Calculated properties

formula, symmetry, case, experiment, theory, result
strontium disilicide, #213, "Ni at the Si position, on 1 of 16 sublattice sites", -, r2SCAN, a-axis lattice constant 6.514 angstrom; avg. dopant–NN distance (3 neighbors) 2.259 angstrom; atomic volume change ΔΩ/Ω0 -1.361 %
Lu2CdS4, Fd-3m, -, a = 10.945 Å (diffraction), LDA, a-axis lattice constant 10.87 angstrom
GaAl2Sb3, #156, "Hg at the Al position (site 1 of 4), x_Hg = 25%", -, r2SCAN, a-axis lattice constant 4.341 angstrom; cell parameter along the c axis 21.98 angstrom; avg. dopant–NN distance (4 neighbors) 2.801 angstrom; atomic volume change ΔΩ/Ω0 1.938 %
PtNiCuAl3, #160, -, -, r2SCAN, a-axis lattice constant 4.027 angstrom; cell parameter along the c axis 20.22 angstrom
InGa5As6, #8, "Fe at the Ga position (site 4 of 5), x_Fe = 10%", -, PBE, a-axis lattice constant 21.19 angstrom; b lattice parameter 4.089 angstrom; cell parameter along the c axis 6.769 angstrom; avg. dopant–NN distance (4 neighbors) 2.405 angstrom; atomic volume change ΔΩ/Ω0 -1.036 %
HfZrC2, #129, -, -, PBEsol, a-axis lattice constant 3.280 angstrom; cell parameter along the c axis 9.276 angstrom; crystal density 9.776 g cm⁻³; mean distance to the closest neighbouring atom 2.303 angstrom; shortest interatomic distance 2.291 angstrom
Bi13O20, #197, -, a = 10.25 Å (diffraction), r2SCAN, a-axis lattice constant 10.32 angstrom
ZnSn3O4, #107, -, -, r2SCAN+D3(BJ), a-axis lattice constant 5.367 angstrom; cell parameter along the c axis 9.287 angstrom
sodium nitrite, #44, "C at the N position, on 1 of 8 sublattice sites", -, PBEsol, a-axis lattice constant 3.546 angstrom; b lattice parameter 5.414 angstrom; cell parameter along the c axis 5.545 angstrom; avg. dopant–NN distance (2 neighbors) 1.245 angstrom; atomic volume change ΔΩ/Ω0 0.344 %
HfSn4S10, P-3m1, "Sb substituting for S (site 3 of 5), 10% Sb", -, PBE+D3(BJ), a-axis lattice constant 3.644 angstrom; cell parameter along the c axis 29.84 angstrom; avg. dopant–NN distance (3 neighbors) 3.054 angstrom; atomic volume change ΔΩ/Ω0 2.461 %
Sc3InN4, #47, -, -, r2SCAN, a-axis lattice constant 3.219 angstrom; b lattice parameter 4.560 angstrom; cell parameter along the c axis 12.85 angstrom
GaAlAs2, Cm, "Zn substituting for Ga (site 2 of 2), 1 in 9", -, r2SCAN, a-axis lattice constant 6.953 angstrom; b lattice parameter 12.01 angstrom; cell parameter along the c axis 6.963 angstrom; avg. dopant–NN distance (4 neighbors) 2.444 angstrom; atomic volume change ΔΩ/Ω0 -0.121 %